Simulation summary

gallium sesquioxide (P63/mmc, hexagonal) by DFT (r2SCAN) -> volume 10.3 Å³/atom; vs experiment: Ga2O3 (C2/m): volume = 10.44 Å³/atom (273 K, diffraction)
KAuCdS2 (P2/c), +0.5% uniaxial strain along [100] by DFT-PBEsol -> volume 25.4 Å³/atom
cubic NO2 (Im-3) by BEEF-vdW -> volume 14.5 Å³/atom; vs experiment: volume = 12.94 Å³/atom (100 K, diffraction)
V2Cu5Pd (P-4m2, tetragonal) by DFT (r2SCAN) -> volume 12.4 Å³/atom
SiH8 (I-4m2, tetragonal), under an applied pressure of 0.5 GPa by HSE06+D3 -> volume 10.6 Å³/atom
Mo4AuGeC2 (P-6m2, hexagonal) by DFT (LDA) -> volume 13.1 Å³/atom
C7H5P (Pc, monoclinic) by HSE06+D3 -> volume 12.4 Å³/atom
ScPt2Cd (P4/mmm) by WC -> volume 16.8 Å³/atom
Ta3Ru4Cu (Pmmm, orthorhombic), -1% uniaxial deformation along [001] by DFT-PBEsol -> volume 14.8 Å³/atom
Ca3Sn2O7 (I4/mmm) by DFT-PBEsol -> volume 13.3 Å³/atom
NbCo6Al5 (Cmmm) by SevenNet-l3i5 (machine-learned potential) -> volume 12.2 Å³/atom
TiVCSi (P-3m1, trigonal), -2.4% uniaxial deformation along [0001] by HSE12s -> volume 11.6 Å³/atom